Calculated properties

[PBEsol] Y3AlN4 in Cmmm, Imma order: density = 5.577 g/cm³, mean distance to the nearest neighbour = 2.302 Å, lattice constant a = 6.597 Å, lattice constant b = 9.529 Å, lattice constant c = 3.313 Å
[PBEsol] HfWZr2Si4 in Pm: mean distance from the Zr site to its 7 nearest neighbours = 2.706 Å
[PBEsol+SOC] GaAl6PAs6 in Cm: calculated smallest direct gap = 1.539 eV
[HSE06@PBE] indium monotelluride (InTe), 2D sheet: calculated smallest direct gap = 2.033 eV
[PBE] indium aluminum nitride (InAl2N3) in Cc, biaxially strained by -2.25% in the (001) plane, cell otherwise fixed: calculated band gap = 2.40 eV
[PET-OMat-S (machine-learned potential)] molybdenum titanium nitride (MoTiN2) in R-3m: lowest optical phonon at the zone centre (negative if imaginary) = -122.7 cm⁻¹
[PBEsol] calcium lanthanum hafnium oxide (CaLa2HfO6) in P21/c: volume = 14.2 Å³ per atom
[PBEsol] YScSi2O7 in C2/c, ordered C2 structure with 33% unlike-atom pairs: formation energy = -3.26 eV per atom
[PBEsol+D3(BJ)] fluorite cadmium(II) fluoride: calculated band gap = 2.96 eV; vs observed: band gap 8.0 eV (approximate value)
[MACE-MPA-0 (machine-learned potential)] hafnium zirconium niobium nitride (Hf2ZrNb3N6) in P3m1: lowest optical phonon at the zone centre (negative if imaginary) = 59.03 cm⁻¹
[HSE06] Pb3ZnS2Se2 in P3m1: calculated smallest direct gap = 2.049 eV
[rVV10] TaSTe in P-6m2: density of states within about 0.2 eV of the Fermi level = 1.164 states/eV per atom
[rVV10] Ge4SSe2Te in Pm: shortest distance from Te to its first shell of neighbours = 2.774 Å, longest distance from Te to its first shell of neighbours = 2.847 Å
[PBE] Hf-Nb-Ni compound HfNbNi2 in P4/mmm (remark: doubtful: it includes the strain energy of another functional's geometry): formation energy = -0.21 eV per atom
[PBE] BaSiN2 in Cmce, uniaxially strained by +1% along [010]: lattice constant a = 5.650 Å, lattice constant b = 11.71 Å, lattice constant c = 7.631 Å, density = 5.090 g/cm³, mean distance to the nearest neighbour = 2.018 Å, shortest distance from N to its first shell of neighbours = 1.732 Å; vs observed: BaSiN2 (Cmce): a = 5.605, b = 11.361, c = 7.585 Å (150 K, X-ray diffraction, on the paper's own axes)
[PBE0] gallium(II) sulfide (GaS) in P-6m2, biaxially strained by +3% in the (0001) plane: calculated smallest direct gap = 2.395 eV; vs observed: unstrained GaS (hexagonal layered, P63/mmc): smallest direct gap 3.1 eV
[MACE-MPA-0+D3(BJ) (machine-learned potential)] Ba2ZrTiO6 in Amm2: volume = 14.0 Å³ per atom
[rigid-ion Morse (force field)] calcium zirconium titanium oxide (Ca2ZrTiO6) in P4mm (remark: doubtful: it relaxed to a cell whose proportions differ from the given one's by over 8%): bulk modulus = 154 GPa
[r2SCAN+D3(BJ)] demicheleite-(Cl) (bismuth sulfide chloride) in Pnma: hole mass (harmonic mean over directions) = 0.794 m_e
[PET-OMAD-S (machine-learned potential)] gallium antimonide (GaSb) in P4/mmm, 1.5 GPa: lowest optical phonon at the zone centre (negative if imaginary) = 55.66 cm⁻¹
[PBEsol] ordered PtGe0.25Si0.75 in P21: density of states within about 0.4 eV of the Fermi level = 0.269 states/eV per atom
[PBEsol] SnSi4C5 in I-4m2, +3% biaxial strain in the (100) plane: lattice constant c = 23.22 Å, density = 4.057 g/cm³, mean distance to the nearest neighbour = 1.945 Å, shortest distance from Sn to its first shell of neighbours = 2.148 Å, longest distance from Sn to its first shell of neighbours = 2.163 Å, strain normal to the (100) plane = -0.889 %
[LAK] LiLaHfTiO6 in F-43m: calculated smallest direct gap = 3.061 eV
[PBEsol] Ag2MgGeS4 in Ama2: formation energy = -0.53 eV per atom
[LDA] ordered ZnS0.5Te0.5 in P63mc, ordered P3m1 structure with 50% unlike-atom pairs: volume = 22.9 Å³ per atom
[PBE+D3] Cs2CdSnBr5Cl in Amm2: electron effective mass = 0.28 electron masses
[rev-vdW-DF2] Sn2AsBr in Pmn21, biaxially strained by +1% in the (010) plane: volume = 29.7 Å³ per atom
[WC] lithium cadmium hydride (LiCdH2) in P4/mmm (remark: doubtful: it includes the strain energy of another functional's geometry): formation energy = 0.05 eV per atom
[Stillinger-Weber (force field)] Cd4SSe2Te in P3m1, biaxially strained by +1% in the (0001) plane: energy relative to the unstrained cell = 1.765 meV/atom, mean in-plane stress, positive in tension = 0.991 GPa
[PET-OMat-S+D3(BJ) (machine-learned potential)] indium gallium nitride (In2GaN3) in I-4m2: volume = 14.2 Å³ per atom
[PBE] platinum digermanide (PtGe2) in Pnnm, biaxially strained by -1% in the (100) plane: density of states within about 0.2 eV of the Fermi level = 0.347 states/eV per atom, energy relative to the unstrained cell = 1.806 meV/atom, mean in-plane stress, positive in tension = -1.621 GPa
[MACE-MPA-0 (machine-learned potential)] cinnabar-type mercuric selenide, biaxially strained by +3% in the (10-10) plane: volume = 29.6 Å³ per atom; vs observed: unstrained HgSe (F-43m): volume 28.15 Å³/atom (diffraction)